Formula & Space group & System & Theory & Remark & Highest-frequency Γ mode without LO–TO splitting [cm-1] & experimental value \\
\hline
Ga5P4Sb & Cm & - & hybrid DFT (HSE06) & without LO-TO splitting & 381 & - \\
ordered Hg$_{0.25}$Zn$_{0.75}$S$_{0.75}$Te$_{0.25}$ & P3m1 & - & PET-OMAD-S+D3(BJ) (machine-learned potential) & without LO-TO splitting & 337 & - \\
CN$_{2}$OS$_{2}$ & P2$_{1}$2$_{1}$2$_{1}$ & 4 GPa & HSE06+D3(BJ) & without LO-TO splitting & 2294 & - \\
MgGa2Te4 & P-42m & - & PET-OMat-S (machine-learned potential) & without LO-TO splitting & 256 & - \\
Cs$_{2}$K$_{2}$ZnAs$_{2}$ & R$\bar{3}$m & - & SOGGA & without LO-TO splitting & 323 & - \\
tetragonal perovskite potassium niobium oxide & - & under uniaxial strain of +2% in the [001] direction, other dimensions fixed & SevenNet-l3i5 (machine-learned potential) & without LO-TO splitting & 661 & unstrained KNbO3 (orthorhombic perovskite, Amm2): highest zone-centre phonon 602 cm⁻¹ (ceramic, 300 K, Raman scattering) \\
FePb2 & P42/mnm & - & SevenNet-0 (machine-learned potential) & not the ground state; without LO-TO splitting & 208 & - \\
ordered InSe$_{0.75}$S$_{0.25}$ & R3m & (0001) biaxial strain, ε$_{∥}$ = +2%, ε$_{⊥}$ = 0 & rVV10 & without LO-TO splitting & 232 & - \\
V2MoPd & P4/mmm & - & hybrid DFT (HSE06) & without LO-TO splitting & 290 & - \\
BiSbAs2 & R3m & +1% uniaxial strain along [1-100], other dimensions held & rVV10 & without LO-TO splitting & 199 & - \\
ordered Mg$_{0.5}$Cd$_{0.5}$S & R3m & 6 GPa & DFT (r2SCAN) & without LO-TO splitting & 389 & - \\
ScZrNi4Al2 & P-6m2 & - & DFT (PBEsol) & without LO-TO splitting & 357 & - \\